Q: What does r2SCAN give for monoclinic BiCuO₂ [C2/c]?
A: The average volume per atom is 18.0 Å^3/atom.

Task: estimate the r2SCAN result for orthorhombic Re₄TcC₃ [Cmcm].
Answer: average volume per atom 11.2 Å^3/atom

Q: What does r2SCAN give for trigonal Sc₂HgB₃ [P3̄m1]?
A: The average volume per atom is 13.0 Å^3/atom.

Q: What does r2SCAN give for tetragonal KIr₄Si₃ [P4/mmm]?
A: The average volume per atom is 18.0 Å^3/atom.

Q: What does r2SCAN give for orthorhombic Ge₁₁Ir₅O₃₂ [Pmm2]?
A: The average volume per atom is 9.8 Å^3/atom.

Q: What does r2SCAN give for cubic TlIn₂O₄ [Fd3̄m]?
A: The average volume per atom is 14.8 Å^3/atom.

Q: What does HSE06 give for monoclinic CaLaAl₃S₇ [P2₁]?
A: The average volume per atom is 23.7 Å^3/atom.

Task: estimate the r²SCAN+rVV10 result for CHA-type silicon dioxide.
Answer: average volume per atom 21.9 Å^3/atom
When SiO2 (P3221) is measured, the volume is 12.54 Å³/atom (diffraction).

Q: What does r2SCAN give for Ba3Pt2O7 [Cc]?
A: The average volume per atom is 16.2 Å^3/atom.

Task: estimate the r²SCAN+rVV10 result for Nb5Pb2Te2 [I4/mmm].
Answer: average volume per atom 23.4 Å^3/atom

Task: estimate the r²SCAN+rVV10 result for 4Ha-niobium diselenide.
Answer: average volume per atom 22.4 Å^3/atom
Experiment gives it a volume of 22.24 Å³/atom (diffraction).

Task: estimate the r2SCAN result for orthorhombic VMn₂C₂ [Cmcm].
Answer: average volume per atom 9.7 Å^3/atom

Task: estimate the r²SCAN+rVV10 result for tetragonal Cu₂In₃ [I4/mmm].
Answer: average volume per atom 19.9 Å^3/atom

Task: estimate the r2SCAN result for orthorhombic Ir₈Pd₃Hg₄Ga₃Al₆ [Pmm2].
Answer: average volume per atom 15.2 Å^3/atom

Task: estimate the r2SCAN result for trigonal Ta₃W₄N₉ [P3̄1m].
Answer: average volume per atom 10.9 Å^3/atom

Q: What does r²SCAN+rVV10 give for rhombohedral CsTiReN₄ [R3̄m]?
A: The average volume per atom is 20.5 Å^3/atom.